## orthorhombic Fr2CdTe2 in Ibam
HSE results
theoretical electronic band gap: 2.37 eV

## Ga2AlBP4 in Amm2
DD-RSH-CAM results
theoretical electronic band gap: 1.65 eV

## cubic CaCd3 in Pm-3m
DFT-LDA results
theoretical electronic band gap: 0.00 eV

## hexagonal ordered GaTe0.5Se0.5 in P-6m2, +2.4% uniaxial strain along [11-20], other dimensions held
HSE06+D3 results
theoretical electronic band gap: 0.76 eV
experimental value: GaTe0.5Se0.5 (alloy, monoclinic, C2/m): band gap = 1.8 eV (nanostructure, photoluminescence)